First-principles data

[r²SCAN] Cu4Au3Zn (No. 123): crystal density = 13.43 g/cm3, cohesive energy = 3.49 eV atom⁻¹, density of states at the Fermi level = 0.291 per eV per atom
[the study of doping limits (r2SCAN, against HSE06's band edges)] Ag2SnTe2Se (Cmc21): E_pin(p-type) − E_VBM = -0.10 eV
[r²SCAN] HgHfF6 (R-3): modulus of rigidity (G) = 10 GPa, Young's modulus = 22 GPa
[r²SCAN] Sr2Au3In2 (Cmcm), neutral Sr vacancy, Sr-rich: ΔE_f = 2.4 eV
[r²SCAN] YbBr2 (Pbca): modulus of rigidity (G) = 15 GPa, Young's modulus = 40 GPa
[r²SCAN] beryllium oxide (BeO) (No. 136): mean atomic volume = 7 Å³ per atom; vs expt.: volume = 6.97 Å³/atom (diffraction)
[PBEsol] TiNb5C5 (No. 8): bulk modulus B_0 = 255 GPa
[B3LYP] Cu8Al7O13(BO3) (No. 160), non-spin-polarized: formation enthalpy = -2.2 eV atom⁻¹
[r2SCANh] Al15C8SbS8 (No. 1), non-spin-polarized: formation enthalpy = -0.6 eV atom⁻¹
[r2SCAN+rVV10] NaIrSe2 (P-3m1), (0001) surface: specific surface energy = 0.7 J/m²
[r²SCAN] MgZr3N (No. 221), (221) surface: specific surface energy = 2.0 J/m²
[r²SCAN] Mn2Fe3Al4 (No. 139): formation enthalpy = -0.2 eV atom⁻¹
[r²SCAN] GdAuZn2 (No. 63): formation enthalpy = -0.6 eV atom⁻¹
[r²SCAN] VCr2C (No. 63), (010) surface, non-spin-polarized: specific surface energy = 3.0 J/m²
[r²SCAN] TiIrZn (No. 194): formation enthalpy = -0.5 eV atom⁻¹
[G₀W₀@r2SCAN (with r2SCAN's spin-orbit coupling added)] Ca2GaPN4 (No. 31): calculated lowest direct energy gap at the G0W0 level including spin–orbit interaction = 2.94 eV, calculated E_g,dir − E_g (G0W0+SOC) = 0.00 eV
[r²SCAN] PmMg2Ir (No. 63): modulus of rigidity (G) = 33 GPa, Young's modulus = 87 GPa
[spin-polarised G₀W₀@r2SCAN (with r2SCAN+U's spin-orbit coupling added)] nickel tungstate (NiWO4) (No. 13), start: r²SCAN: fundamental gap from one-shot GW on top of r2SCAN with SOC included = 3.44 eV, splitting between majority- and minority-spin CBMs in r²SCAN-based G0W0 with spin-orbit interaction = 0.00 eV, energy of the lowest unoccupied d level above the conduction band minimum (G0W0 on r2SCAN, with SOC) = 0.00 eV
[PBEsol] SrRu2As2 (I4/mmm): formation enthalpy = -0.7 eV atom⁻¹
[RPBE] Sc5Ge2 (No. 15), (111) surface: DFT (RPBE) adsorption energy for N* = -2.64 eV
[r2SCAN+rVV10, against HSE06's band edges] cristobalite-like germanium diselenide (No. 122), interstitial P atom: E_C − E_D = 1.49 eV, acceptor level above the VBM = 0.89 eV, deepest defect transition level, from the nearer of the VBM and CBM = 0.89 eV
[the study of adsorption in HSE06 (starting from r2SCAN's structures)] Mg6Ni (No. 63), (110) surface: Cl adsorption energy (HSE06) = -1.99 eV, ΔE_ads(OH) at the HSE06 level = -1.67 eV, HSE06-calculated ΔE_Cl* − ΔE_OH* = -0.318 eV
[r²SCAN] alpha-germanium: modulus of rigidity (G) = 55 GPa, Young's modulus = 132 GPa; vs expt.: shear modulus = 54.8 GPa, Young's modulus = 133 GPa (polycrystal, 298 K)
[RPBE] YNi4P2 (No. 136): DFT (RPBE) adsorption energy for H* = -0.57 eV, energy of adsorption of CH3 (GGA-RPBE) = 0.67 eV, difference in adsorption energy (H minus CH3) calculated with the RPBE functional = -1.24 eV